SnSi₅C₆ in P3m1
functional: HSE06@PBE
calculated energy band gap: 1.79 eV

HgPdRbCsI₆ in I4̄m2
functional: DFT (PBE)
a-axis length: 8.640 Å
length of lattice vector c: 11.96 Å
density ρ: 4.785 g cm⁻³
mean nearest-neighbour (NN) spacing: 2.996 Å

Cd₂SSe in Pmn2₁
functional: revPBE
volume: 28.9 Å³ per atom

rock-salt VO in Fm-3m
functional: HSE03
largest local spin magnetic moment μ_spin: 2.527 μB

D022 VPt3 in I4/mmm, -2% uniaxial strain along [110]
functional: DFT (PBEsol)
volume: 14.3 Å³ per atom
measured: unstrained VPt3 (I4/mmm): volume = 14.58 Å³/atom (diffraction)

BiFeSrBaO₆ in F4̄3m
functional: optB86b-vdW
remark: not the ground state; doubtful
mean density of states in a window of roughly ±0.2 eV centred on EF: 0.159 states/eV per atom
spin polarization ratio near the Fermi energy: -80.32 %

simple cubic bismuth
functional: rSCAN
mean density of states in a window of roughly ±0.2 eV centred on EF: 0.520 states/eV per atom
Fermi velocity averaged over the Fermi surface: 17.63 10⁵ m/s

Co₄NbMo in F4̄3m
functional: MACE-MPA-0 (machine-learned potential)
minimum optical phonon frequency ω_min at the Γ point (imaginary modes negative): 43.00 cm^-1

MoTiS₄ in P6̄m2
functional: BLYP
remark: doubtful
mean density of states in a window of roughly ±0.2 eV centred on EF: 0.186 states/eV per atom

MgCdCl₄, nanosheet
functional: PBE+D3(BJ)
VBM depth below vacuum: 8.16 eV

Co₆Tm₆Sb₁₇ in I4̄3m
functional: DFT (PBE)
a-axis length: 11.12 Å

AuGa₃In₂Sb₆ in P3m1
functional: PET-MAD-S 1.6 (machine-learned potential)
shear modulus (VRH average): 18.80 GPa
VRH-averaged elastic modulus E: 49.90 GPa
elastic constant C11: 77.21 GPa
elastic constant C12: 32.79 GPa
elastic constant C13: 31.73 GPa
elastic constant C33: 86.33 GPa

WTiO₅ in Pmn2₁, at 5 GPa
functional: r2SCAN meta-GGA
calculated min. direct gap: 1.877 eV

Cd₂SeTe in P3m1, +3% biaxial strain in the (0001) plane
functional: PBE+D3
minimum optical phonon frequency ω_min at the Γ point (imaginary modes negative): 24.90 cm^-1

zinc-blende InP in F-43m
functional: SCAN
volume: 25.5 Å³ per atom
measured: volume = 25.03 Å³/atom (diffraction)

WO3 in Pm-3m, -3% uniaxial strain along [001]
functional: SevenNet-l3i5 (machine-learned potential)
total energy per atom referenced to zero strain: 26.03 meV per atom
uniaxial stress (tension positive): -20.16 GPa

NbHfSn₂O₆ in P4/mmm
functional: DFT (PBEsol)
density ρ: 7.501 g cm⁻³
mean nearest-neighbour (NN) spacing: 2.183 Å
a-axis length: 4.063 Å
length of lattice vector c: 8.110 Å
average nearest-neighbor distance at the 6-coordinate Nb site: 2.016 Å

AlCu in P-6m2, +2.4% biaxial strain in the (0001) plane
functional: r2SCAN meta-GGA
volume: 13.7 Å³ per atom
measured: unstrained AlCu (C2/m): volume = 14.03 Å³/atom (diffraction)

Ge2AlTaO6 in P4/mmm
functional: rSCAN
volume: 11.4 Å³ per atom

VTiNb₂O₈ in Cm
functional: DFT (PBEsol)
largest local spin magnetic moment μ_spin: 1.634 μB

Os₂ZrMgC₄ in P4mm, +2% biaxial strain in the (110) plane
functional: DFT (PBE)
a-axis length: 3.670 Å
length of lattice vector c: 7.442 Å
density ρ: 9.020 g cm⁻³
mean nearest-neighbour (NN) spacing: 1.790 Å
shortest Mg–neighbor distance in the first coordination shell: 2.163 Å
longest center-to-vertex distance in the Mg coordination polyhedron: 2.163 Å

LiCuO in I4/mmm, +2.25% shear strain between [110] and [001]
functional: DFT (PBE)
mean nearest-neighbour (NN) spacing: 1.898 Å
shortest Cu–neighbor distance in the first coordination shell: 1.864 Å
longest center-to-vertex distance in the Cu coordination polyhedron: 1.864 Å

Pb3ZrHf2O9 in Amm2
functional: DFT (PBE)
hole effective mass (harmonic mean over directions): 0.560 m_e

Sn2CSi in P-4m2
functional: BLYP
E_f: 0.69 eV atom⁻¹

NaLiGa2Se4 in C2221, +1.5% uniaxial strain along [010], other dimensions held
functional: r²SCAN+D3(BJ)-ATM
electron effective mass m*: 0.29 m_e

InScLa₂O₆ in P2₁/c
functional: DFT (PBE)
calculated min. direct gap: 3.510 eV

Mg₅HgTe₆ in Cm
functional: PET-MAD-S 1.6 (machine-learned potential)
E_f: -0.94 eV atom⁻¹

MoW₃S₈ in Imm2, +2.25% biaxial strain in the (010) plane, other dimensions held
functional: GFN1-xTB (tight binding)
hole effective mass (harmonic mean over directions): 0.796 m_e
total energy per atom referenced to zero strain: 11.98 meV per atom
average in-plane normal stress (+ tensile, − compressive): 4.753 GPa

Hf₂SnBaO₆ in P4/mmm
functional: LAK
E_f: -3.23 eV atom⁻¹

Ge₂Ga₂O₅ in P3̄m1
functional: DFT-LDA
electron effective mass m*: 0.98 m_e

WMo3Se8 in P-6m2
functional: PET-MAD-S 1.6 (machine-learned potential)
remark: doubtful: it includes the strain energy of another functional's geometry
E_f: -0.70 eV atom⁻¹

Cu₃TeS₃Cl in R3m, +1% biaxial strain in the (0001) plane
functional: DFT (PBEsol)
remark: doubtful
relative permittivity εr (electronic contribution, averaged over directions): 10.77
directionally averaged long-wavelength refractive index: 3.282